Computed values

compound; symmetry; method; remark; calculated bandgap energy [eV]; experimental value
Li₂BeSiTe₄; I4̄; HSE06; -; 2.14; -
CaNiCuAl; R3m; r2SCAN; -; 0.00; -
SrBeTh₂N₄; Cmcm; HSE06; -; 1.97; -
Tc₂Ru₅Ir; Amm2; r2SCAN; -; 0.00; -
KCo(SO₄)₂; C2/m; HSE06; -; 2.46; -
KCoAsO₄; R3̄; HSE06; -; 3.84; -
BaCu₈Mg₂V₆O₂₆; Pm; HSE06; -; 3.02; -
Ti3W; Cmcm; r2SCAN; -; 0.00; -
Li₄MgPoO₆; C2; r2SCAN; -; 2.41; -
Na2Pd2US4; C2/m; r2SCAN; -; 0.00; -
HgCo₂S₄; Fd3̄m; HSE06; -; 1.41; -
Li2ErYSe4; P2/m; HSE06; 4f levels left out; 2.40; -
C₄H₆N₄O₇; P1̄; r2SCAN+rVV10; -; 2.11; -
Y2Au4ZnGa3; P-4m2; r2SCAN; -; 0.00; -
CoCl₂; I4̄3m; r2SCAN+U+rVV10; -; 3.52; CoCl2 (R-3m): optical gap = 3.35 eV (single crystal, charge-transfer absorption edge)
PaHSe; P6̄m2; HSE06; -; 0.00; -
BaEu; P4/nmm; r2SCAN; -; 0.00; -
PtBe₅; F4̄3m; HSE06; -; 0.33; -
KTbP₂O₇·2H₂O; P2₁/c; HSE06; 4f levels left out; 6.88; -
CuPdO₃; P1̄; HSE06; -; 2.38; -
CoTe2I; P-1; HSE06; -; 0.00; -
K2U7O22; Pbam; r2SCAN; -; 1.72; -
Tl₂MnBrCl₃; Immm; HSE06; -; 4.20; -
Sr₄AgAuN₂; Amm2; HSE06; -; 0.00; -